Computed values

According to PBE+D3(BJ), indium-site mercury (HgIn) in InGa3Se3S in No. 156 (1 out of 4) has a lattice parameter along the a axis of 3.787 angstrom, a c-axis length of 15.80 angstrom, a mean dopant–neighbour distance over the 4 closest atoms of 2.658 angstrom and a volume change per atom of -1.213 %.
At the PBEsol level, the rubidium oxide RbO in No. 71 shows a lattice parameter along the a axis of 4.166 angstrom, a unit-cell parameter b of 5.932 angstrom, a c-axis length of 7.020 angstrom, a D_calc of 3.885 g/cm^3, an average nearest-neighbor distance of 2.148 angstrom and a Rb–neighbour distance averaged over the 6 closest atoms of 2.815 angstrom. Experimentally, it has a = 4.201 Å (experimental cell quoted from Crystal Structures 1, on the paper's own axes) and a density of 3.8 g/cm³.
At the PBE level, arsenic-site tellurium (TeAs) in strontium zinc arsenide SrZn2As2 in No. 164 (1 out of 12) shows a lattice parameter along the a axis of 4.326 angstrom, a c-axis length of 7.293 angstrom, a mean dopant–neighbour distance over the 4 closest atoms of 2.867 angstrom and a volume change per atom of 2.844 %.
At the PBE level, Br substituting for I in LiI in P63mc (1 in 18) shows a lattice parameter along the a axis of 4.554 angstrom, a c-axis length of 7.378 angstrom, a mean dopant–neighbour distance over the 4 closest atoms of 2.601 angstrom and a volume change per atom of -1.382 %.
According to PBE+D3(BJ), GeS2 in P42/nmc has a lattice parameter along the a axis of 3.486 angstrom, a c-axis length of 10.85 angstrom, a D_calc of 3.446 g/cm^3, an average nearest-neighbor distance of 2.251 angstrom and a Ge–neighbour distance averaged over the 4 closest atoms of 2.251 angstrom. Experimentally, it has a = 3.469, c = 10.975 Å (powder, Rietveld refinement). Experimentally, GeS2 (orthorhombic, Fdd2) has a density of 3.01 g/cm³.
According to PBE, S substituting for P (next to 4 Nb and 2 Ta) in TaNbP2 in Imm2 (1 in 18) has a lattice parameter along the a axis of 3.332 angstrom, a unit-cell parameter b of 3.337 angstrom, a c-axis length of 11.46 angstrom, a mean dopant–neighbour distance over the 6 closest atoms of 2.540 angstrom and a volume change per atom of -0.161 %.
According to r²SCAN, tellurium-site phosphorus (PTe) (next to 3 Sb) in GeSb2Te4 in No. 160 (1 out of 16) has a lattice parameter along the a axis of 4.213 angstrom, a c-axis length of 42.69 angstrom, a mean dopant–neighbour distance over the 3 closest atoms of 2.636 angstrom and a volume change per atom of -3.355 %.
According to PBE, Ga substituting for Zn in HgZnSTe in Pmm2 (1 in 8) has a lattice parameter along the a axis of 4.217 angstrom, a unit-cell parameter b of 4.359 angstrom, a c-axis length of 6.158 angstrom, a mean dopant–neighbour distance over the 4 closest atoms of 2.531 angstrom and a volume change per atom of 1.156 %.